Computed values

Task: estimate the DFT (PBEsol) result for a (010) slab of TiVO4 (Cmmm, No. 65) (film thickness 6.5 Å).
Answer: surface energy 0.34 J m-2

Task: estimate the vdW-DF-cx result for Y3GaAlN5 (Cm, No. 8).
Answer: calculated largest spacing between adjacent energy levels near the Fermi level 0.907 eV and calculated gap between the highest occupied and lowest unoccupied levels 0.907 eV

Task: estimate the r2SCAN meta-GGA result for Sb substituting for Si in Ba3SiO5 (I4/mcm) (1 in 4).
Answer: net spin magnetisation per cell 1 μ_B and maximum local spin moment 0.237 μ_B

Q: What does DFT (PBEsol) give for a two-dimensional structure of ordered HfPtSe0.5S3.5?
A: The ΔH_f is -0.98 eV per atom.

Task: estimate the r2SCAN meta-GGA result for a (11-20) slab of B2PSb (P3m1, No. 156) (film thickness 5.2 Å).
Answer: calculated E_g 0.00 eV

Task: estimate the PBE+D3(BJ) result for paraguanajuatite (Bi2Se3).
Answer: volume 28.1 Å^3/atom
When Bi2Se3 (R-3m) is measured, the volume is 28.38 Å³/atom (diffraction).

Q: What does HSE03 give for a (100) slab of ordered Ge0.75Si0.25 (P-4m2, No. 115) (H-terminated 5.9 Å slab)?
A: The conduction band minimum below the vacuum level is 2.98 eV.

Q: What does DFT (PBE) give for TlTiAsSe5 (P-1, No. 2)?
A: The density ρ is 4.850 g/cc, the avg. NN distance r_NN is 2.491 Å, the length of lattice vector a is 7.017 Å, the unit-cell parameter b is 7.431 Å, the c lattice constant is 10.32 Å and the average distance d_avg from As to the 4 nearest atoms is 2.361 Å.

Q: What does DFT (PBEsol) give for HfFeGe (P31m, No. 157)?
A: The electronic density of states near the Fermi level (within about 0.4 eV) is 0.689 states/eV per atom.

Q: What does DFT (PBEsol) give for the (110) surface of ZrCrRu2 (P4/mmm) (8.9 Å film) (remark: doubtful: it includes the strain energy of another functional's geometry)?
A: The surface energy is 2.23 J m-2.

Task: estimate the DFT (PBEsol) result for NaHg2SI (P4/mmm, No. 123) (remark: doubtful: it includes the strain energy of another functional's geometry).
Answer: formation energy referenced to the Pm-3m phases of Na3SI and Hg3SI -60.48 meV atom⁻¹

Task: estimate the PBE+D3(BJ) result for Te substituting for I (Te_I) in SbSeI (Pnma, No. 62) (12.5% Te-doped).
Answer: net spin magnetisation per cell 0.998 μ_B and maximum local spin moment 0.311 μ_B

Task: estimate the DFT-LDA result for Zr5SiSb3 (P6_3/mcm, No. 193).
Answer: calculated E_g 0.00 eV

Q: What does DFT (PBEsol) give for the (10-10) surface of In6P3SbAs2 (P31m) (12.8 Å film)?
A: The avg. NN distance r_NN is 2.566 Å, the height difference between the highest and lowest nuclei in the film is 11.42 Å and the minimum distance between any two atoms is 2.489 Å.

Task: estimate the DFT (PBEsol) result for a (010) slab of Tl2BiSbSe4 (C2/m, No. 12) (film thickness 10.5 Å).
Answer: surface energy 0.46 J m-2

Task: estimate the optB88-vdW result for P substituting for Te (site 1 of 6) in Bi3SbTe6 (P1) (1 in 18) (remark: doubtful: it includes the strain energy of another functional's geometry).
Answer: energy of substitution 1.27 eV